[PBEsol] ZnY2BaO5 (#62): lattice parameter a = 12.245 angstrom, b lattice parameter = 5.670 angstrom, c-axis lattice parameter = 7.028 angstrom [lab value: a = 12.337, b = 5.709, c = 7.07 Å (powder X-ray Rietveld refinement, on the paper's own axes)]